Calculated properties

HSE predicts that NbYSe$_{4}$ (space group C2/c, monoclinic) has a calculated electronic band gap of 0.3 eV.

HISS predicts that NiCaSi$_{2}$ (space group R$\bar{3}$m, rhombohedral) has a calculated electronic band gap of 0.0 eV.

DFT-LDA gives SnNi$_{2}$Sb (space group R$\bar{3}$m, rhombohedral) (at the lattice parameters of Au$_{2}$SnSb) a calculated electronic band gap of 0.0 eV.

HISS predicts that K$_{6}$B$_{2}$As$_{3}$P (space group P1, triclinic) has a calculated electronic band gap of 2.3 eV.

AM05 predicts that TiMo2Si2C5 (space group P3m1) has a calculated electronic band gap of 0.0 eV.

HSE gives Al$_{3}$GaPNAs$_{2}$ (space group Cm, monoclinic) a calculated electronic band gap of 0.5 eV.

Experiment gives SnMgO3 (phase not stated) an optical gap of 3.38 eV (film, direct allowed, spray-deposited from 1:1 Mg:Sn solution, annealed at 500 C, Tauc plot). DD-r²SCANH+SOC gives SnMgO$_{3}$ (space group Cmcm, orthorhombic) a calculated electronic band gap of 5.1 eV.

r²SCAN+rVV10 predicts that AlCu$_{2}$ (space group I4/mmm, tetragonal) (at the lattice parameters of Au$_{2}$Al) has a calculated electronic band gap of 0.0 eV.

HSE predicts that VTaC (space group P21/m) has a calculated electronic band gap of 0.0 eV.

HSE gives PbGe3O8 (space group Cmmm) a calculated electronic band gap of 2.1 eV.

LDA (VWN) gives TlNb$_{8}$ (space group Fmmm, orthorhombic) a calculated electronic band gap of 0.0 eV.

HSE gives YBO$_{2}$S (space group Cmc2$_{1}$, orthorhombic) a calculated electronic band gap of 4.1 eV.

HSEsol gives LuCuSi (space group P63mc) a calculated electronic band gap of 0.0 eV.

In the lab, N2 (Pa-3) shows an optical gap of 8.5 eV (film, 6 K, VUV absorption). vdW-DF3-opt1 predicts that α-nitrogen (N) (at a pressure of 4.5 GPa) has a calculated electronic band gap of 6.2 eV.

HSE predicts that InAg$_{3}$ (space group Pmm2, orthorhombic) has a calculated electronic band gap of 0.0 eV.

HSE predicts that SiZr$_{2}$TiO$_{8}$ (space group Cmm2, orthorhombic) has a calculated electronic band gap of 3.9 eV.

LAK gives TaLaO$_{4}$ (space group I4$_{1}$/a, tetragonal) (+3.6% equibiaxial strain in (001), other strain components zero) a calculated electronic band gap of 5.2 eV.

TM predicts that Pd3Si2 (space group R-3m) (-1.2% biaxial strain in the (0001) plane) has a calculated electronic band gap of 0.0 eV.

HSE gives HgCdO$_{2}$ (space group P6$_{3}$/mmc, hexagonal) a calculated electronic band gap of 2.0 eV.

r²SCAN+rVV10 gives GeGaAsSe (space group P3m1, trigonal) (at the lattice parameters of GeGaAsS) a calculated electronic band gap of 0.6 eV.

DD-r²SCANH gives FrRb2Ag3Bi2 (space group R-3m) a calculated electronic band gap of 1.8 eV.

HSE gives Ni$_{5}$SiAs (space group P4/mmm, tetragonal) (uniaxial strain ε = -0.5% along [001]) a calculated electronic band gap of 0.0 eV.

B3PW91 predicts that MgTiN2 (space group R-3m) (at 1.5 GPa) has a calculated electronic band gap of 1.7 eV.

DFT-LDA gives HfSc3Ir2 (space group Fmm2) a calculated electronic band gap of 0.0 eV.

In the lab, ZnO (P63mc) shows a band gap of 3.2 eV (wurtzite). r²SCANh predicts that wurtzite ZnO has a calculated electronic band gap of 2.1 eV.

LC-ωPBE gives BeNaP (space group P4/nmm, tetragonal) a calculated electronic band gap of 6.8 eV.

GW (G₀W₀@HSE06) predicts that GeH$_{3}$Cl (space group Cmc2$_{1}$, orthorhombic) (at a pressure of 1.5 GPa) has a calculated electronic band gap of 7.8 eV.

In experiments on unstrained NbO (NaCl type, Pm-3m), the band gap is 0 eV (a metal, no gap). GGA-PBEsol predicts that NbO (space group Pm-3m) (-1% uniaxial strain along [111]) has a calculated electronic band gap of 0.0 eV.

LDA+U predicts that NiC$_{2}$N$_{2}$SeS (space group Cm, monoclinic) has a calculated electronic band gap of 1.0 eV.

HSE gives Pb$_{3}$BeS$_{4}$ (space group C2/m, monoclinic) a calculated electronic band gap of 1.9 eV.

DFT-LDA gives C3BrN (space group P21/m) (remark: doubtful: it relaxed to a cell whose proportions differ from the given one's by over 8%) a calculated electronic band gap of 2.9 eV.

GGA-PBEsol predicts that CsGaCdBr6 (space group P312) (on the lattice of CsScCdBr6) has a calculated electronic band gap of 2.5 eV.